First-principles data

GGA-PBEsol run on calcite CaCO3, (0001) plane strained biaxially by +1.6% finished: elastic strain energy = 2.451 meV/atom, direction-averaged in-plane stress σip (positive for tension) = 2.166 GPa
PBE0 run on hexagonal CdSe, external pressure of 1 GPa finished: calculated band-gap energy = 2.10 eV; vs experiment: CdSe (P63mc) at ambient pressure: band gap 1.74 eV (300 K)
HSE06@PBE run on YAlN2 (space group P3m1) finished: calculated band-gap energy = 2.89 eV
LAK run on GaAlAs2 (space group R-3m) finished: calculated band-gap energy = 0.00 eV
PET-OMAD-S (machine-learned potential) run on Ir, external pressure of 12 GPa finished: shear modulus (VRH average) = 285.6 GPa, isotropic Young's modulus in the Voigt–Reuss–Hill (VRH) scheme = 697.9 GPa, C11 = 734.9 GPa, C12 = 259.7 GPa, C44 = 322.9 GPa, Poisson's ratio from the Hill-averaged bulk and shear moduli = 0.222; vs experiment: Ir (Fm-3m) at ambient pressure: shear modulus 220.6 GPa, Young's modulus 527 GPa (dynamic), C11 580 GPa (single crystal, 300 K), C12 242 GPa (single crystal, 300 K), C44 270 GPa (0 K); Ir (fcc, Fm-3m) at ambient pressure: Poisson's ratio 0.26 (293 K)
SevenNet-0 (machine-learned potential) run on WC-type MoN finished: average volume per atom = 10.3 Å³ per atom; vs experiment: MoN (P63mc): volume 10.01 Å³/atom (diffraction)
GW (G₀W₀@PBE) run on Al2BP3 (space group P3m1), (0001) plane strained biaxially by -2.4% finished: calculated band-gap energy = 1.29 eV
PET-OMAD-S (machine-learned potential) run on LiYS2 (space group R-3m) finished: θD from the mean sound velocity = 370.9 K